First-principles data

According to r2SCAN+rVV10, Sc2Ni2Ge3 (Cmcm, #63) has a near-Fermi-level density of states (DOS, window half-width ≈ 0.4 eV) of 0.434 states/eV per atom.

At the r2SCAN+rVV10 level, Cu2PtNiAl4 (Pmmm) shows a near-Fermi-level density of states (DOS, window half-width ≈ 0.4 eV) of 0.234 states/eV per atom and an energy relative to the ordered P4/mmm structure of 10.96 meV atom⁻¹.

According to r2SCAN, W6CoPtNi4 (Amm2, #38) has a near-Fermi-level density of states (DOS, window half-width ≈ 0.4 eV) of 0.748 states/eV per atom.

At the r2SCAN level, AuIn2 (Pnma, #62) shows a near-Fermi-level density of states (DOS, window half-width ≈ 0.4 eV) of 0.375 states/eV per atom.

At the MS2 level, NbMoTi2O8 (C222) (remark: doubtful: the average over energy may be far from the value at the Fermi level itself, and can even change the other way) shows a near-Fermi-level density of states (DOS, window half-width ≈ 0.4 eV) of 0.229 states/eV per atom.

According to LDA, Sn7C6Si (R3m) has a near-Fermi-level density of states (DOS, window half-width ≈ 0.4 eV) of 0.245 states/eV per atom.

According to BEEF-vdW, Co3Ni3Ge2Si4 (Pm, #6) ([100], [010] shear strain component = +1.12%) has a near-Fermi-level density of states (DOS, window half-width ≈ 0.4 eV) of 0.525 states/eV per atom.

At the r2SCAN level, InAu2Al2P5 (C2221, #20) shows a near-Fermi-level density of states (DOS, window half-width ≈ 0.4 eV) of 0.380 states/eV per atom.

According to r2SCAN+rVV10, SnZn2SeS2 (C2/m) (on the lattice of SnNi2SeS2) has a near-Fermi-level density of states (DOS, window half-width ≈ 0.4 eV) of 0.131 states/eV per atom.

According to HSE06, Zr2CoSi3 (P63/mmc) has a near-Fermi-level density of states (DOS, window half-width ≈ 0.4 eV) of 0.390 states/eV per atom, a Hill-averaged shear modulus G_H of 110.3 GPa, a Hill Young's modulus E_H of 274.1 GPa, a C11 of 316.5 GPa, a C12 of 100.3 GPa and a C13 of 95.01 GPa.

According to r2SCAN, Zr2Cr2CN3 (Imm2, #44) (FM ordering) has a near-Fermi-level density of states (DOS, window half-width ≈ 0.4 eV) of 0.418 states/eV per atom, a near-E_F spin polarization of 35.86 % and a largest single-site spin moment (m_max) of 1.450 μB.

At the r2SCAN level, WTiSn2Se8 (C2/m, #12) ((001) plane strained biaxially by +1%, remaining dimensions unchanged) (remark: doubtful: the average over energy may be far from the value at the Fermi level itself, and can even change the other way) shows a near-Fermi-level density of states (DOS, window half-width ≈ 0.4 eV) of 0.461 states/eV per atom.

According to rev-vdW-DF2, V2Pt2Se5Te3 (P3m1) has a near-Fermi-level density of states (DOS, window half-width ≈ 0.4 eV) of 0.610 states/eV per atom, a near-E_F spin polarization of 64.89 % and a largest single-site spin moment (m_max) of 1.577 μB.

At the r2SCAN level, Cu3AsTe4 (Pmn21, #31) ((001) plane strained biaxially by +1.5%, remaining dimensions unchanged) shows a near-Fermi-level density of states (DOS, window half-width ≈ 0.4 eV) of 0.430 states/eV per atom, a strain energy of 4.417 meV atom⁻¹ and a mean in-plane normal stress in the tension-positive convention of 1.830 GPa.

At the r2SCAN level, FeZn6 (Fm-3m) (spins ferromagnetic) shows a near-Fermi-level density of states (DOS, window half-width ≈ 0.4 eV) of 0.332 states/eV per atom and a largest single-site spin moment (m_max) of 2.107 μB.

At the N12 level, CuPbF6 (R-3, #148) shows a near-Fermi-level density of states (DOS, window half-width ≈ 0.4 eV) of 0.287 states/eV per atom, a near-E_F spin polarization of -98.38 % and a largest single-site spin moment (m_max) of 0.733 μB.

At the HSE06 level, Ag8In3Au (R3m, #160) (remark: doubtful: the k-mesh, or the interpolation on it, may be too coarse) shows a near-Fermi-level density of states (DOS, window half-width ≈ 0.4 eV) of 0.319 states/eV per atom.

At the PBEsol level, CrGaBr2F (P4/mmm, #123) (FM ordering) shows a near-Fermi-level density of states (DOS, window half-width ≈ 0.4 eV) of 0.174 states/eV per atom, a near-E_F spin polarization of 91.84 % and a largest single-site spin moment (m_max) of 3.602 μB.

According to MS2, Cr3Mo3Si2 (R-3) has a near-Fermi-level density of states (DOS, window half-width ≈ 0.4 eV) of 0.598 states/eV per atom.

According to HSE06, Ag2Sb2MnSe6 (C2/m, #12) (lattice parameters set to Ag2Sb2MnS6 values) has a near-Fermi-level density of states (DOS, window half-width ≈ 0.4 eV) of 0.233 states/eV per atom, a near-E_F spin polarization of 20.48 % and a largest single-site spin moment (m_max) of 4.456 μB.

According to r2SCAN+D3(BJ), Ba4ZrTaRu2O12 (R-3m, #166) (+1% (0001) biaxial strain) has a near-Fermi-level density of states (DOS, window half-width ≈ 0.4 eV) of 0.223 states/eV per atom, a near-E_F spin polarization of -99.26 % and a largest single-site spin moment (m_max) of 0.954 μB.

At the r2SCAN+D3(BJ) level, ZrSn3S5Te3 (P3m1, #156) (P = 1.5 GPa) shows a near-Fermi-level density of states (DOS, window half-width ≈ 0.4 eV) of 0.216 states/eV per atom.

According to PBEsol, Ir2ZnAl (P42/mmc, #131) (remark: doubtful) has a near-Fermi-level density of states (DOS, window half-width ≈ 0.4 eV) of 0.289 states/eV per atom.

According to r2SCAN, Mn3AuN (P-4m2, #115) (+3% (110) biaxial strain) has a near-Fermi-level density of states (DOS, window half-width ≈ 0.4 eV) of 0.410 states/eV per atom, a largest single-site spin moment (m_max) of 3.869 μB and a mean in-plane normal stress in the tension-positive convention of 6.628 GPa.

According to rMS-RPBEl, FeO (I4/mmm, #139) (remark: not the ground state) has a near-Fermi-level density of states (DOS, window half-width ≈ 0.4 eV) of 1.165 states/eV per atom and a largest single-site spin moment (m_max) of 3.626 μB. As measured, FeO (Fm-3m) has an ordered moment of 4.03 μB (for Fe, for the composition Fe₀.₉₉O, at 8 K, by neutron diffraction, on a powder).

At the PBEsol level, ZrMn6GaGe5 (P-6m2, #187) shows a near-Fermi-level density of states (DOS, window half-width ≈ 0.4 eV) of 0.630 states/eV per atom, a near-E_F spin polarization of 25.47 % and a largest single-site spin moment (m_max) of 1.999 μB.

At the PBEsol level, Co7GeSi6 (P4/mmm, #123) shows a near-Fermi-level density of states (DOS, window half-width ≈ 0.4 eV) of 0.651 states/eV per atom, a near-E_F spin polarization of -25.04 % and a largest single-site spin moment (m_max) of 0.522 μB.

At the PBEsol level, Sr8AgN4 (R-3m, #166) shows a near-Fermi-level density of states (DOS, window half-width ≈ 0.4 eV) of 0.278 states/eV per atom.

According to PBEsol, NbW3Se5Te3 (P3m1) has a near-Fermi-level density of states (DOS, window half-width ≈ 0.4 eV) of 0.261 states/eV per atom.

According to r2SCAN, Y4Hf2As5P (Cm, #8) (uniaxial strain ε = +2.4% along [010]) has a near-Fermi-level density of states (DOS, window half-width ≈ 0.4 eV) of 0.270 states/eV per atom, a strain energy of 5.708 meV atom⁻¹ and an axial stress under uniaxial loading (tensile positive) of 3.411 GPa.

At the LDA level, Na3Tl3Ga2N6 (P-6) (on the lattice of Na3In3Ga2N6) shows a near-Fermi-level density of states (DOS, window half-width ≈ 0.4 eV) of 0.521 states/eV per atom.

At the PBEsol+SOC level, U2RhTl8 (P4/mmm) shows a near-Fermi-level density of states (DOS, window half-width ≈ 0.4 eV) of 1.201 states/eV per atom, a largest single-site spin moment (m_max) of 1.882 μB and a maximum on-site orbital magnetic moment (absolute value) of 2.060 μB.